Compound & Symmetry & System & Method & Remark & Result & measured \\
\hline
Rb$_2$HfBrI$_5$ & I4mm, No. 107 & - & PET-MAD-S 1.6 (machine-learned potential) & - & lowest optical phonon frequency at Γ (imaginary shown as negative) -28.11 cm^-1 & - \\
VSbO$_5$ & P4/nmm, No. 129 & - & GW (G0W0@HSE06) & - & calculated direct gap E$_g$,dir 4.645 eV & - \\
Ni$_2$AgSn & P6$_3$/mmc, No. 194 & fixed Ni$_2$InSn cell & r2SCAN & - & average nearest-neighbor distance 2.600 Å; average nearest-neighbor distance at the 8-coordinate Ag site 2.779 Å & - \\
Al$_2$Te$_2$ClBr & Cm, No. 8 & - & PET-OMAD-S+D3(BJ) (machine-learned potential) & - & ΔH$_f$ -0.81 eV per atom & - \\
Ga3BN2P2 & P3m1 & - & HSE06 & - & bulk modulus 142 GPa & - \\
Ga$_3$Al$_2$N$_4$P & Cm, No. 8 & (010) biaxial strain, ε = -2% & HISS & - & atomic volume 11.8 Å³ per atom & - \\
tantalum diboride & R-3m, No. 166 & - & r2SCAN & - & near-Fermi-level density of states (DOS, window half-width ≈ 0.2 eV) 0.365 states/eV per atom; ⟨v$_F$⟩ 6.226 10⁵ m/s; Hill shear modulus 190.8 GPa; modulus of elasticity (Hill average) 461.2 GPa; elastic constant C$_{11}$ 451.0 GPa; elastic constant C$_{12}$ 149.6 GPa & TaB2 (P6/mmm): shear modulus = 228 GPa (powder), Young's modulus = 550 GPa \\
Ra2Cu4AsP3 & Amm2 & - & r2SCAN & - & near-Fermi-level density of states (DOS, window half-width ≈ 0.2 eV) 0.532 states/eV per atom & - \\
MgCuInTe$_2$S & Cm, No. 8 & - & PBEsol & - & v$_t$ (polycrystal) 1.901 km/s; θ$_D$ from the mean sound velocity 210.9 K & - \\
Na$_2$GeBr$_3$Cl & Amm2, No. 38 & - & LDA & doubtful & effective mass of electrons 0.66 m_e & - \\
Lu2Pd2Si & Immm & - & PBEsol & - & ΔH$_f$ -0.90 eV per atom & - \\
La$_2$MgZnN & P4/mmm, No. 123 & - & PET-OMat-S (machine-learned potential) & - & atomic volume 22.8 Å³ per atom & - \\
Al$_4$NAs$_2$Bi & I-4, No. 82 & - & vdW-DF3-opt2 & - & atomic volume 20.9 Å³ per atom & - \\
tungsten(VI) sulfide & Imma, No. 74 & - & revTPSS & - & near-Fermi-level density of states (DOS, window half-width ≈ 0.4 eV) 0.518 states/eV per atom & - \\
CrAlGa$_3$ & R-3m, No. 166 & - & r2SCAN & doubtful & near-Fermi-level density of states (DOS, window half-width ≈ 0.4 eV) 0.178 states/eV per atom & - \\
Mg$_6$S$_5$Te & Cm, No. 8 & - & PBEsol & - & lowest optical phonon frequency at Γ (imaginary shown as negative) 45.06 cm^-1; one-third of the trace of the high-frequency dielectric tensor 4.486; long-wavelength index of refraction (isotropic average) 2.118 & - \\
NaScPoTe & R-3m & - & PBEsol & - & atomic volume 29.2 Å³ per atom & - \\
LaRuRh & Imma, No. 74 & - & PET-OMat-S (machine-learned potential) & - & Hill shear modulus 42.53 GPa; modulus of elasticity (Hill average) 115.3 GPa; Voigt-Reuss-Hill Poisson ratio ν$_{VRH}$ 0.355; polycrystalline longitudinal elastic wave velocity v$_l$ 4.366 km/s; v$_t$ (polycrystal) 2.069 km/s; θ$_D$ from the mean sound velocity 259.3 K & - \\
BaAu$_2$SiTe$_4$ & I222, No. 23 & - & MACE-MPA-0 (machine-learned potential) & - & lowest optical phonon frequency at Γ (imaginary shown as negative) 17.85 cm^-1 & - \\
Nb$_3$Au$_2$ & I4/mmm, No. 139 & - & PBEsol & - & ΔH$_f$ -0.19 eV per atom & - \\
AuCuGa$_2$Te$_4$ & I-42m, No. 121 & - & PET-OMAD-S+D3(BJ) (machine-learned potential) & without LO-TO splitting & ω$_{max}$(Γ) 222 cm^-1 & - \\
SrPbTe2 & R-3m & - & GLLB-SC & - & calculated E$_{gap}$ 2.78 eV & - \\
HfZrTa$_2$Si$_2$ & Cm, No. 8 & - & r2SCAN & - & electron-phonon resistivity at 300 K 27.8 uOhm cm & - \\
Sr$_2$SiF$_8$ & C2/m, No. 12 & +1% axial strain in the [001] direction & TM & - & atomic volume 14.1 Å³ per atom & - \\
Pb$_3$SnTe$_4$ & R-3m, No. 166 & - & optB88-vdW & doubtful & effective mass of electrons 0.13 m_e & - \\
Zr$_4$LiCu & Cmmm, No. 65 & - & HSE06 & without LO-TO splitting & ω$_{max}$(Γ) 414 cm^-1 & - \\
TaNbC & Cm & - & r2SCAN & - & atomic volume 13.9 Å³ per atom & - \\
PbMg$_2$ZnSe$_4$ & Pm, No. 6 & - & HSE06 & - & atomic volume 27.6 Å³ per atom & - \\
TiW$_3$CN$_3$ & P-6m2, No. 187 & - & PET-OMAD-S (machine-learned potential) & - & Hill shear modulus 215.9 GPa; modulus of elasticity (Hill average) 536.5 GPa; elastic constant C$_{11}$ 589.5 GPa; elastic constant C$_{12}$ 194.6 GPa; elastic constant C$_{13}$ 204.8 GPa; elastic constant C$_{33}$ 761.9 GPa & - \\
titanium(III) nitride & - & (001) biaxial strain, ε = +1.5% & PBEsol & - & ρ$_{ph}$(300 K) in the ab plane 17.90 uOhm cm; c-axis ρ$_e$-ph at room temperature 13.88 uOhm cm; λ$_{ep}$ 0.735; electron MFP at room temperature 3.832 nm & unstrained TiN (Fm-3m): resistivity = 21.7 μΩ cm (bulk); unstrained TiN (face-centred cubic, Fm-3m): resistivity = 21.7 μΩ cm \\
AlB$_2$N$_3$ & P3m1, No. 156 & (11-20) biaxial strain, ε = +1% & TASK & - & calculated E$_{gap}$ 4.16 eV & - \\
B2 RhIn & - & (001) biaxial strain, ε = -1% & BEEF-vdW & - & lowest optical phonon frequency at Γ (imaginary shown as negative) 160.1 cm^-1 & - \\